crystal & space group & system & method & volume [Å³ per atom] & experimental value \\
\hline
GaIn$_{3}$Se$_{3}$Te & Pm, no. 6 & (001)-plane biaxial strain: -0.75% & r2SCAN+D3(BJ) & 29.5 & - \\
CHf$_{2}$Mo$_{2}$N & Cmmm, no. 65 & (010)-plane biaxial strain: +2% & MACE-MPA-0 (machine-learned potential) & 14.5 & - \\
B$_{6}$La & Pm$\bar{3}$m, no. 221 & - & r2SCAN+rVV10 & 10.2 & volume 10.26 Å³/atom (diffraction) \\
AlAs$_{3}$Ga$_{2}$ & P3m1, no. 156 & (0001)-plane biaxial strain: +1.2% & DFT (PBEsol) & 23.2 & - \\
SnSiO4 & P2 & -1% uniaxial strain along [010] & PET-OMat-S (machine-learned potential) & 14.7 & - \\
NbO$_{5}$Sb & Cc, no. 9 & (001)-plane biaxial strain: -1.6% & MACE-MPA-0 (machine-learned potential) & 12.2 & - \\
perovskite GdO$_{3}$Sc & - & (001)-plane biaxial strain: +2% & DFT (PBE) & 13.1 & unstrained GdO3Sc (Pnma): volume 12.47 Å³/atom (diffraction) \\
O$_{2}$Ti & P4$_{2}$/nmc, no. 137 & - & DFT-LDA & 9.3 & O2Ti (P42/mnm): volume 10.40 Å³/atom (diffraction) \\
AgAuSn$_{8}$ & C222, no. 21 & (001)-plane biaxial strain: -0.75% & DFT (PBEsol) & 24.8 & - \\
GeO$_{4}$Si & P2, no. 3 & - & rigid-ion Morse (force field) & 14.4 & - \\
Sr2SnTiO6 & I4/m & - & MACE-MPA-0 (machine-learned potential) & 12.9 & - \\
O$_{3}$PbRu & Pm$\bar{3}$m, no. 221 & external pressure of 10 GPa & DFT (PBEsol) & 11.6 & - \\
CePdGa6 & P4/mmm & - & r2SCAN meta-GGA & 18.4 & - \\
MgO$_{6}$Zn$_{5}$ & Cm, no. 8 & uniaxial strain ∥ [001]: +1.2% & rigid-ion Morse (force field) & 11.7 & - \\
Ca$_{7}$La & P$\bar{6}$m2, no. 187 & (0001)-plane biaxial strain: -2% & WC & 37.7 & - \\
Na4LiF5 & I4/mmm & +2% biaxial strain in the (001) plane & PET-MAD-S 1.6 (machine-learned potential) & 11.9 & - \\
Si$_{2}$TaZr & P2$_{1}$/m, no. 11 & - & DFT (PBEsol) & 16.1 & - \\
N$_{2}$NaTa & R$\bar{3}$m, no. 166 & (0001)-plane biaxial strain: +4.5% & DFT-LDA & 12.3 & - \\
Ir & - & - & DFT (PBE) & 14.5 & volume 14.15 Å³/atom (diffraction) \\
Ir11Ni & P-6m2 & +2.4% uniaxial strain along [1-100] & DFT (PBE) & 14.5 & - \\
AlLuN$_{4}$Sc$_{2}$ & I$\bar{4}$m2, no. 119 & - & DFT (PBE) & 11.5 & - \\
CoIrRuTa & Pmmm, no. 47 & external pressure of 7.5 GPa & r2SCAN meta-GGA & 13.5 & - \\
TiW & Cmmm, no. 65 & - & revPBE & 16.4 & - \\
marcasite-type RuP2 & Pnnm & - & DFT (PBE) & 14.7 & volume 14.42 Å³/atom (diffraction) \\
C$_{5}$Ta$_{3}$WZr & Cm, no. 8 & (010)-plane biaxial strain: +1.5% & DFT (PBEsol) & 11.3 & - \\
AlFe & Pm$\bar{3}$m, no. 221 & - & DFT (PBE) & 11.9 & volume 12.32 Å³/atom (diffraction) \\
HfNb2CN2 & P3m1 & +1% biaxial strain in the (11-20) plane & r2SCAN meta-GGA & 11.3 & - \\
L12 Mg$_{3}$Sn & - & - & PET-OMat-S (machine-learned potential) & 22.5 & - \\
PbSSeZn & P4/mmm, no. 123 & - & DFT (PBEsol) & 22.3 & - \\
GeSi$_{7}$Ti$_{4}$ & C2, no. 5 & uniaxial strain ∥ [001]: +1% & r2SCAN meta-GGA & 14.3 & - \\
GaSb & - & - & r2SCAN meta-GGA & 28.8 & - \\
PbCdS2O6 & Pm & +2% uniaxial strain along [001] & DFT (PBEsol) & 13.6 & - \\